Computed values

WC gives B1 HfN a volume of 11.5 Å³/atom. Measurements on HfN (Fm-3m) find a volume of 11.53 Å³/atom (diffraction). PBEsol gives LiPbSi [P6_3/mmc, no. 194] a volume of 20.7 Å³/atom. PBEsol predicts that Ge2Sb2Te5 [P-1, no. 2] (P-1 chemical order, 50% hetero-pairs) has a volume of 29.9 Å³/atom. SevenNet-0 (machine-learned potential) gives Cd2Zn3S3Se2 [R3m, no. 160] (-0.8% equibiaxial strain in (0001)) a volume of 23.7 Å³/atom. MACE-MPA-0 (machine-learned potential) gives zincblende SnC [F-43m, no. 216] a volume of 16.1 Å³/atom. r²SCAN gives RuCoNiSi6 [I4mm, no. 107] a volume of 13.4 Å³/atom. PBEsol predicts that IrSb3 [Im-3, no. 204] (under uniaxial strain of -1.6% in the [111] direction) has a volume of 24.8 Å³/atom. Experiment gives unstrained IrSb3 (Im-3) a volume of 24.73 Å³/atom (diffraction). LDA predicts that Na2TaNbO6 [R-3] has a volume of 11.5 Å³/atom. PBE gives Ga8P5As3 [Pm] (+0.5% biaxial strain in the (100) plane) a volume of 22.0 Å³/atom. PBE predicts that W3Cu [P2/m] has a volume of 15.3 Å³/atom. LDA predicts that Sn2Sb2Te5 [R3m] (+1% biaxial strain in the (0001) plane) has a volume of 32.0 Å³/atom. PET-OMat-S (machine-learned potential) gives Zr3Al3C5 [P6_3/mmc, no. 194] (pressurized to 6 GPa) a volume of 11.9 Å³/atom.